Simulation summary

CdPbTe2 in P3m1, #156 by rVV10 => min. optical phonon freq. at Γ (imag. as negative) 10.17 1/cm
CuZn3 in P63/mmc, #194 by WC => average DOS within approximately ±0.2 eV of the Fermi level 0.239 states/eV per atom
Al2GeMgO6 in R3, #146 by SevenNet-0+D3(BJ) (machine-learned potential) => Hill shear modulus 113.9 GPa, isotropic Young's modulus in the Voigt–Reuss–Hill (VRH) scheme 288.8 GPa, elastic modulus C11 383.5 GPa, elastic modulus C12 151.0 GPa, elastic modulus C13 109.8 GPa, elastic modulus C33 362.8 GPa
Ag2GaLa2Si in P3m1, #156 by optB88-vdW (remark: doubtful: it includes the strain energy of another functional's geometry) => formation energy -0.5 eV per atom
Ba3S6Sc2 in I4/mmm, #139, on the lattice of Ba3Lu2S6 by hybrid DFT (HSE06) => theoretical bandgap 2.2 eV
LiBa2RuO6 in Fm-3m by DFT (r2SCAN) (remark: doubtful) => e-ph coupling constant 0.227, electron MFP at 300 K 4.829 nm
N2NaTa in I-42d, #122 by PET-MAD-S 1.6 (machine-learned potential) => formation energy -1.1 eV per atom
Ag5Ir in Cmmm, #65 by DFT-LDA => average DOS within approximately ±0.2 eV of the Fermi level 0.509 states/eV per atom
Ag2HgGeS2Se2 in Fmm2 by DFT (r2SCAN) => lattice parameter a 8.065 angstrom, cell length b 8.295 angstrom, lattice parameter c 11.88 angstrom, mass density 5.943 g/cm3, mean NN distance 2.397 angstrom
MnP-type nickel monosilicide in Pnma, #62, +1.5% biaxial strain in the (001) plane by DFT (r2SCAN) => average volume per atom 12 Å^3/atom [experiment: unstrained NiSi (Pnma): volume 12.15 Å³/atom (diffraction)]
AuGaLaZn2 in I4mm, #107 by DFT (PBEsol) => formation energy -0.5 eV per atom
Ti4CoCu3 in P4mm by DFT-LDA => average DOS within approximately ±0.2 eV of the Fermi level 0.803 states/eV per atom
ScHf2Cu3 in P4/mmm by HISS => theoretical bandgap 0.0 eV
CuPd2Zn6 in P-62m, #189 by DFT (PBEsol) => min. optical phonon freq. at Γ (imag. as negative) 35.78 1/cm, phonon contribution to the basal-plane electrical resistivity at 300 K 6.232 μΩ-cm, phonon resistivity ρ_ph parallel to c at T = 300 K 12.86 μΩ-cm, e-ph coupling constant 0.309, electron MFP at 300 K 14.56 nm
Cl3MgTl in Pm-3m, #221 by LDA (VWN) => theoretical E_g^dir 4.134 eV
AgPS4Sn in Imma, #74 by DFT (PBEsol) => Hill shear modulus 20.29 GPa, isotropic Young's modulus in the Voigt–Reuss–Hill (VRH) scheme 55.59 GPa, Poisson's ratio from the Hill-averaged bulk and shear moduli 0.370, longitudinal acoustic velocity (polycrystalline average) 4.700 km/s, transverse elastic wave velocity in the polycrystal 2.134 km/s, Debye temperature from elastic constants 261.6 K
Mg2STe in P3m1, #156, +0.75% biaxial strain in the (0001) plane by CAM-B3LYP => theoretical E_g^dir 5.091 eV, total energy per atom referenced to zero strain 0.827 meV atom⁻¹, average in-plane stress (tensile positive) 0.721 GPa
BiI2O2Y in P4mm, #99 by r²SCAN+D3(BJ) => min. optical phonon freq. at Γ (imag. as negative) 49.41 1/cm
CrMo3V4 in Fmmm, #69 by DFT (PBEsol) => average DOS within approximately ±0.2 eV of the Fermi level 0.907 states/eV per atom, Hill shear modulus 78.00 GPa, isotropic Young's modulus in the Voigt–Reuss–Hill (VRH) scheme 211.0 GPa, Poisson's ratio from the Hill-averaged bulk and shear moduli 0.352, longitudinal acoustic velocity (polycrystalline average) 6.420 km/s, transverse elastic wave velocity in the polycrystal 3.064 km/s
AsS4Sc in P-1, #2 by r²SCAN+D3(BJ)-ATM => average volume per atom 23 Å^3/atom
zinc metavanadate (ZnV2O6) in Amm2, #38 by DFT (r2SCAN) => min. optical phonon freq. at Γ (imag. as negative) 47.07 1/cm, one-third of the trace of the high-frequency dielectric tensor 3.796, directionally averaged long-wavelength refractive index 1.948
Mg3HfTi2Ir3Ga3 in Imm2 by DFT (PBEsol) (remark: doubtful) => conduction-band effective mass 1.06 m₀
CaCdSi in P4/nmm, #129 by DFT (r2SCAN) => average volume per atom 23 Å^3/atom
Au2GaAlO4 in P-6m2 by DFT (PBEsol) (remark: doubtful: the gap is so narrow that the bands may be crossed or inverted) => theoretical bandgap 0.1 eV